NiB (nickel monoboride) (Cmcm, no. 63), P = 9 GPa by LDA → electronic density of states near the Fermi level (within about 0.2 eV) 0.263 states/eV per atom, ⟨v$_F$⟩ 5.041 10⁵ m/s
cubic rhenium trioxide, under biaxial strain of +1.2% in the (001) plane by PBEsol (remark: doubtful) → electronic density of states near the Fermi level (within about 0.2 eV) 0.222 states/eV per atom
Rb (Im-3m), +0.8% biaxial strain in the (111) plane by PBEsol → electronic density of states near the Fermi level (within about 0.2 eV) 0.891 states/eV per atom, ⟨v$_F$⟩ 7.329 10⁵ m/s, unscreened plasma energy averaged over polarisation directions 3.787 eV, basal-plane Drude plasma energy ħω_p 3.790 eV, c-axis Drude plasma frequency 3.781 eV, mean ρ$_0$ × λ over crystal directions 25.06 10⁻¹⁶ Ω m² [observed: unstrained Rb (Im-3m): plasma energy 3.65 eV (from optical plasma edge, core polarisation neglected)]
Ti$_2$CSn MAX phase, -2% uniaxial strain parallel to [0001] by LDA → electronic density of states near the Fermi level (within about 0.2 eV) 0.433 states/eV per atom, strain energy 4.825 meV/atom, stress along the uniaxial loading direction (positive for tension) -5.306 GPa
collapsed tetragonal CaFe2As2 (I4/mmm) by revTPSS → electronic density of states near the Fermi level (within about 0.2 eV) 0.472 states/eV per atom
hexagonal CMoN₂Nb₂ (P6̄m2) by PBE → electronic density of states near the Fermi level (within about 0.2 eV) 0.320 states/eV per atom
NiAs-type zirconium monotelluride (P6$_3$/mmc, no. 194) by PBEsol → electronic density of states near the Fermi level (within about 0.2 eV) 0.357 states/eV per atom, basal-plane Drude plasma energy ħω_p 2.650 eV, mean ρ$_0$ × λ over crystal directions 34.48 10⁻¹⁶ Ω m², ρ$_{0λ}$ within the basal plane 35.80 10⁻¹⁶ Ω m², (ρλ)_c 32.11 10⁻¹⁶ Ω m²
LaAuGa (P6$_3$/mmc, no. 194) by r2SCAN+D3(BJ)-ATM → electronic density of states near the Fermi level (within about 0.2 eV) 0.708 states/eV per atom, shear modulus (VRH average) 38.90 GPa, Hill-averaged Young's modulus 100.7 GPa, VRH Poisson's ratio 0.295, isotropic aggregate V$_P$ 3.738 km s⁻¹, transverse acoustic velocity v$_T$ in polycrystalline form 2.016 km s⁻¹
WTiC$_2$ (P$\bar{6}$m2, no. 187), lattice fixed to that of WMoC$_2$ by PBEsol → electronic density of states near the Fermi level (within about 0.2 eV) 0.690 states/eV per atom, ⟨v$_F$⟩ 2.754 10⁵ m/s, unscreened plasma energy averaged over polarisation directions 4.176 eV, basal-plane Drude plasma energy ħω_p 4.414 eV, c-axis Drude plasma frequency 3.654 eV, mean ρ$_0$ × λ over crystal directions 9.956 10⁻¹⁶ Ω m²
SrIn$_4$ (I4/mmm, no. 139) by revPBE+SOC → electronic density of states near the Fermi level (within about 0.2 eV) 0.286 states/eV per atom
CsAu$_2$ (P6/mmm, no. 191) by PBEsol → electronic density of states near the Fermi level (within about 0.2 eV) 0.215 states/eV per atom, unscreened plasma energy averaged over polarisation directions 3.890 eV, basal-plane Drude plasma energy ħω_p 4.680 eV, c-axis Drude plasma frequency 1.259 eV, mean ρ$_0$ × λ over crystal directions 29.87 10⁻¹⁶ Ω m², ρ$_{0λ}$ within the basal plane 20.87 10⁻¹⁶ Ω m²
Ru$_2$P (diruthenium phosphide) (Fm$\bar{3}$m, no. 225) by PBE → electronic density of states near the Fermi level (within about 0.2 eV) 1.276 states/eV per atom, ⟨v$_F$⟩ 4.818 10⁵ m/s, shear modulus (VRH average) 52.37 GPa, Hill-averaged Young's modulus 146.8 GPa, elastic modulus C$_{11}$ 419.2 GPa, elastic modulus C$_{12}$ 162.7 GPa
Li2CuPb (F-43m), on the lattice of Li2CuSn by PBEsol → electronic density of states near the Fermi level (within about 0.2 eV) 0.243 states/eV per atom, ⟨v$_F$⟩ 10.51 10⁵ m/s, shear modulus (VRH average) 32.92 GPa, Hill-averaged Young's modulus 85.13 GPa, elastic modulus C$_{11}$ 88.12 GPa, elastic modulus C$_{12}$ 58.71 GPa
CsCl-type ScAg by PBEsol → electronic density of states near the Fermi level (within about 0.2 eV) 0.837 states/eV per atom, ⟨v$_F$⟩ 4.460 10⁵ m/s, unscreened plasma energy averaged over polarisation directions 5.001 eV, mean ρ$_0$ × λ over crystal directions 10.30 10⁻¹⁶ Ω m²
Ti$_2$CGe MAX phase (P6$_3$/mmc, no. 194) by PBE → electronic density of states near the Fermi level (within about 0.2 eV) 0.400 states/eV per atom
1T-palladium ditelluride, under biaxial strain of +1.6% in the (0001) plane by PBE → electronic density of states near the Fermi level (within about 0.2 eV) 0.484 states/eV per atom, ⟨v$_F$⟩ 6.485 10⁵ m/s, unscreened plasma energy averaged over polarisation directions 5.356 eV, basal-plane Drude plasma energy ħω_p 5.550 eV, c-axis Drude plasma frequency 4.945 eV, mean ρ$_0$ × λ over crystal directions 13.66 10⁻¹⁶ Ω m² [observed: PdTe2 (P-3m1): plasma energy 4.5 eV (roughly, in the basal plane, at a low temperature, from the optical conductivity's spectral weight, on a single crystal); unstrained PdTe2 (P-3m1): plasma energy 4.5 eV (in the basal plane, 10 K, infrared reflectivity)]